How well do first-principles methods describe C8H8N4O2S (Cc)?

### Volume
| source | value | notes |
|---|---|---|
| measured | 11.03 Å³/atom | 293 K, diffraction |
| r2SCAN+rVV10 | 10.02 Å³/atom | calculated |